Computed values

We ran DFT-r2SCAN on HfCrMn in No. 6 and found that its DOS at the Fermi level (SOC included) is 0.64 per eV per atom and its E$_{coh}$ with spin-orbit coupling is 4.30 eV atom⁻¹.
We ran DFT-r2SCAN on PdPt$_3$Cu$_2$ in No. 164 and found that its reflectance (λ = 450 nm) is 63 %, its reflectance (λ = 550 nm) is 67 %, its reflectance (λ = 633 nm) is 71 % and its reflectance (λ = 650 nm) is 72 %.
We ran DFT-r2SCAN on MgPd$_2$In$_3$ in No. 63 and found that its ε$_2$ at 0.5 eV excluding the intraband (Drude) term is 51, its ε$_2$ at 0.75 eV excluding the intraband (Drude) term is 64, its ε$_2$ at 1 eV excluding the intraband (Drude) term is 52, its ε$_2$ at 1.25 eV excluding the intraband (Drude) term is 37, its ε$_2$ at 1.5 eV excluding the intraband (Drude) term is 32 and its ε$_2$ at 2 eV excluding the intraband (Drude) term is 20.
We ran DFT-r2SCAN on Ir4GeSi3 in Pm and found that its density of electronic states at ε$_F$ is 0.46 per eV per atom.
When Ca$_5$Ge$_2$As$_2$ in No. 64 is calculated with r2SCAN+rVV10, the distance between nearest germanium atoms is 2.42 angstrom and the shortest Ca–As distance is 2.96 angstrom.
We ran DFT-r2SCAN on Ce$_2$SnH$_2$ in No. 139 and found that its mean Ce Bader volume is 22.0 Å3, its mean Sn Bader volume is 37.5 Å3 and its mean H Bader volume is 8.0 Å3.
We ran r2SCAN+rVV10 on La$_2$Te$_2$S in No. 72 and found that its La 5d orbital occupancy per atom is 1.8, its La 4f orbital occupancy per atom is 0.2, its mean energy of the filled lanthanum 4f states measured from the valence band edge is -1.57 eV, its Te 5s orbital occupancy per atom is 1.7, its mean energy of the filled tellurium 5s states measured from the valence band edge is -10.24 eV and its Te 5p orbital occupancy per atom is 4.6.
We ran DFT-HSE06 on K$_2$LiPu$_3$O$_{12}$ in No. 166 and found that its calculated E$_g$^dir is 2.59 eV.
When Zr$_3$Ru in No. 63 is calculated with DFT-r2SCAN, the volume-normalised absorption cross-section of a small spherical particle in water over 400–700 nm is 13 μm²/μm³ and the volume-normalised absorption cross-section of a small spherical particle in water over 700–1350 nm is 4.8 μm²/μm³.
When UB$_{12}$H$_{12}$ in No. 159 is calculated with r2SCAN shifted to the HSE06 gap, the n$_∞$ is 2.21, the optical permittivity ε$_{opt}$ is 4.89, the n(589 nm) is 1.84, the double refraction at long wavelengths is 0.009, the birefringence Δn at 589 nm is 0.633 and the photon energy at which the direct absorption coefficient reaches 1 μm⁻¹ is 1.57 eV.
When Y$_5$AgSn$_3$ in No. 193 is calculated with DFT-r2SCAN, the calculated E$_{gap}$ with SO coupling is 0.00 eV.
We ran DFT-HSE06 on ScCr$_2$VO$_6$ in No. 146 and found that its calculated band-gap energy is 3.11 eV.
When ReNCl4 in I4 is calculated with r2SCAN+rVV10, the modulus of rigidity (G) is 11.7 GPa, the Young modulus is 28.5 GPa, the negative ratio of transverse to axial strain is 0.22, the ρ is 4.20 g/cm³, the bulk modulus B is 15.5 GPa and the elastic anisotropy (universal index) is 1.5.
We ran r2SCAN+rVV10 on Na$_3$Y$_2$PuSe$_6$ in No. 12 and found that its V$_{zz}$ at the Y nucleus is 0.80 ×10²¹ V/m² and its EFG asymmetry parameter η at the Y site is 0.04.
We ran DFT-r2SCAN on NiPdZn6 in P4/mmm and found that its intraband plasma frequency is 8.16 eV, its Fermi-surface rms average of v$_F$ is 10.5 ×10⁵ m/s, its electrical resistivity times electron MFP is 7.86 ×10⁻¹⁶ Ω m², its minimum plasma frequency is 8.09 eV, its largest principal value of ω$_p$ is 8.19 eV and its ρλ product along the best axis is 7.75 ×10⁻¹⁶ Ω m².
In experiments on CaGa2Se4 (Fddd), the volume is 25.00 Å³/atom (diffraction). We ran r2SCAN+rVV10 on CaGa2Se4 in Cccm and found that its cell volume per atom is 24.9 Å³/atom.
When Na$_3$InCr$_2$Se$_6$ in No. 12 is calculated with DFT-r2SCAN, the Weiss constant θ is 118 K.
We ran DFT-r2SCAN on ScFe4In in F-43m and found that its ε$_2$ at 0.5 eV excluding the intraband (Drude) term is 139, its ε$_2$ at 0.75 eV excluding the intraband (Drude) term is 77, its ε$_2$ at 1 eV excluding the intraband (Drude) term is 34, its ε$_2$ at 1.25 eV excluding the intraband (Drude) term is 20, its ε$_2$ at 1.5 eV excluding the intraband (Drude) term is 23 and its ε$_2$ at 2 eV excluding the intraband (Drude) term is 17.
We ran DFT-r2SCAN on CaPtSb in No. 62 and found that its modulus of the antimony nuclear quadrupole coupling e²Qq/h is 138 MHz and its highest-frequency Sb NQR line is 41.4 MHz.
When Y$_2$Au$_6$Al$_3$ in No. 167 is calculated with DFT-r2SCAN, the calculated band-gap energy is 0.00 eV.
We ran DFT-r2SCAN on Hf4ZrCu in P4/mmm and found that its Hf 5d orbital occupancy per atom is 3.1, its Hf 5d-band center vs. E$_F$ (occupied states) is -1.72 eV, its Zr 4d orbital occupancy per atom is 3.1, its Zr 4d-band center vs. E$_F$ (occupied states) is -1.38 eV, its Cu 3d orbital occupancy per atom is 9.6 and its Cu 3d-band center vs. E$_F$ (occupied states) is -3.60 eV.
When FePdSb$_4$ in No. 10 is calculated with DFT-r2SCAN, the magnetic moment is 0.00 Bohr magnetons per atom.
We ran r2SCAN+rVV10 shifted to the HSE06 gap on Cs2CaPaSe4 in #10 and found that its n$_∞$ is 2.14, its optical permittivity ε$_{opt}$ is 4.56, its n(589 nm) is 2.24, its double refraction at long wavelengths is 0.079, its birefringence Δn at 589 nm is 0.112 and its photon energy at which the direct absorption coefficient reaches 1 μm⁻¹ is 2.40 eV.
We ran DFT-r2SCAN on CoNi$_8$Rh$_4$ in No. 12 (remark: metallic, and in good metals electrons carry most of the heat) and found that its ratio of bulk to shear moduli (K/G) is 2.20, its longitudinal sound velocity is 5.93 km s⁻¹, its transverse sound velocity is 3.15 km s⁻¹, its v$_m$ is 3.52 km s⁻¹, its Debye temperature is 461 K and its minimum lattice contribution to the thermal conductivity is 1.3 W/m·K.